compound; symmetry; system; functional; remark; result; experiment
AlGa₃N₄; Pm; -; a photodiode's simulation (drift-diffusion, with HSE06's gap and AMSET on r2SCAN's bands); -; quantum efficiency η at λ = 670 nm 0.00 %; -
Sr2Nb2O7; P-1; -; Boltzmann equation in r2SCAN; -; "Wigner coherence term as a fraction of the total lattice thermal conductivity at room temperature (r2SCAN, Boltzmann transport) 36.31 %; mean fractional phonon linewidth ⟨Γ/ω⟩ at room temperature from r²SCAN 3.4 %"; -
Cd₂GeSiP₄; I4̄; -; r2SCAN meta-GGA; -; "shear modulus G 41 GPa; E 104 GPa"; -
Ba4SrO5; R-3m; -; r2SCANh; -; E_f -2.78 eV atom⁻¹; -
CdGa4As4Se; R3m; (11-26) surface; r2SCAN+rVV10; -; surface formation energy 0.85 J m⁻²; -
Ho₂O₂S; P3̄m1; temperature: 300, mass of: Ho, mass: 91.2; Boltzmann equation in r2SCAN+rVV10, with Ho's mass set to 91.2; -; "wave-like tunneling fraction of the lattice thermal conductivity at room temperature from the Boltzmann transport equation in r2SCAN with the mass of one element altered 0.60 %; relative weight of four-phonon processes in the scattering of heat-conducting phonons at room temperature after changing the mass of one atomic species (r2SCAN Boltzmann transport) 3.1 %; κ-weighted median phonon MFP at room temperature with mass substitution on one element (Boltzmann transport, r2SCAN meta-GGA) 73.7 nm; κL along a at room temperature (BTE, r2SCAN, one element's mass modified) 21.22 W/mK; r2SCAN lattice thermal conductivity κ_lat in the b direction at room temperature from the Boltzmann transport equation with one element's mass altered 21.22 W/mK; phonon thermal conductivity in the c direction at room temperature from the BTE with r2SCAN force constants and one element assigned a different mass 14.81 W/mK"; -
SnFeCu₂S₄; I4̄2m; -; r2SCAN meta-GGA; -; "crystal density 4.53 g/cc; formation energy with respect to competing phases 21 meV atom⁻¹; cohesive energy 3.92 eV atom⁻¹"; density = 4.4 g/cm³ (stannite)
Al₇Au₃Ho; R3̄c; -; DFT (PBEsol); -; "shear modulus G 67 GPa; E 168 GPa"; -
V₄TlO₈; Cm; -; r2SCAN+U; -; calculated minimum direct band gap 0.54 eV; -
Al₅As₃Se₃; Pmm2; -; r2SCANh; -; E_f -0.83 eV atom⁻¹; -
Mg₈Ho₃; R3̄m; -; r2SCAN+rVV10; 4f levels left out; calculated energy gap 0.00 eV; -
Ba₄P₂O(100); Pbca; -; r2SCAN+rVV10; -; surface formation energy 0.54 J m⁻²; -
Sn₂HgMgP₄(211); I4̄; -; r2SCAN+rVV10; -; surface formation energy 0.80 J m⁻²; -
In₃Se₂; R3̄m; -; r2SCAN meta-GGA; -; "line resistivity at 8 nm linewidth and 300 K (square cross-section, r2SCAN with any spin-orbit coupling correction) 71.4 uOhm cm; Drude scattering time τ at room temperature 8.76 fs; ρph(77 K) from Ziman's formula (r2SCAN, with any SOC correction) 8.97 uOhm cm; ħω_p (r²SCAN) 3.62 eV; phonon-limited TCR at room temperature (r2SCAN, including any SOC correction) 0.343 % per K; r2SCAN electrical resistivity anisotropy ratio (max/min, including any SOC correction) 1.08"; -
HfY₂S₅; Pnma; -; r2SCAN+rVV10; -; "crystal density 5.36 g/cc; formation energy with respect to competing phases -13 meV atom⁻¹; cohesive energy 6.05 eV atom⁻¹"; -
AgMgGaTe3; C2221; -; r2SCAN+rVV10; -; calculated minimum direct band gap 1.33 eV; -
α-AgMgSb; -; -; HSE06 hybrid DFT; -; calculated energy gap 0.30 eV; band gap = 0.16 eV (estimate from experiment)
Sc₅SbSe₅; C2/m; -; the Boltzmann equation for a metal (on r2SCAN's electron-phonon coupling, with PBEsol's spin-orbit correction); -; "electron mean free path λ at room temperature (r2SCAN, with any SOC correction) 6.8 nm; resistivity due to electron-phonon scattering at room temperature 35.80 uOhm cm; line resistivity at 8 nm linewidth and 300 K (square cross-section, r2SCAN with any spin-orbit coupling correction) 46.7 uOhm cm; τ_Drude (300 K, r2SCAN, SOC-corrected where applicable) 12.5 fs; r2SCAN electrical resistivity anisotropy ratio (max/min, including any SOC correction) 1.37; electrical resistivity due to phonon scattering at room temperature in the direction of highest conductivity (r²SCAN plus any spin-orbit coupling correction) 32.00 uOhm cm"; -
RhMgP; P6₃/mmc; -; r2SCAN+rVV10; -; bulk modulus K 109 GPa; -
CuRhNd₂; P2₁/m; -; r2SCAN meta-GGA; -; bulk modulus K 73 GPa; -
In₂TeSe₄(100); I4/m; -; r2SCAN+rVV10; -; surface formation energy 0.36 J m⁻²; -
CuHf; Cmcm; -; rev-vdW-DF2; -; E_f -0.13 eV atom⁻¹; -
Sn₄Pd₂Pr(301); Pnma; -; r2SCAN+rVV10; perhaps lowered by a distortion; surface formation energy 0.84 J m⁻²; -
Zn₂CdS₃; Cmc2₁; -; a fit to the RPA's screening (on r2SCAN's bands); -; inverse screening radius 1.26 Å⁻¹; -